Pd-Ag-Al compound Pd5Ag4Al (Cmmm), (151) surface plane / r2SCAN meta-GGA / WF: 4.70 eV
CoGeO6Sr2(111) surface (P4/mmm) / r2SCAN meta-GGA / WF: 5.93 eV
W-Ni-Ru compound W2NiRu (Cmcm), (221) surface plane, NSP calculation / r2SCAN meta-GGA / WF: 4.81 eV
iron aluminum carbide (Fe6Al2C) (Fm-3m), (311) surface plane / r2SCAN meta-GGA / WF: 4.44 eV
HfNi3 (I4/mmm), (116) surface, no spin / r2SCAN meta-GGA / WF: 4.37 eV
Co-Al compound CoAl3 (Pnma), (010) surface plane, NSP calculation / r2SCAN meta-GGA / WF: 3.69 eV
2H-S2Ta(0001) surface (P63/mmc) / r²SCAN+D4 / WF: 5.96 eV; vs experiment: S2Ta (P63/mmc): work function 5.6 eV
Zr-Ru-Pd compound Zr2RuPd2 (I4/mmm), (001) surface plane / r2SCAN meta-GGA / WF: 4.58 eV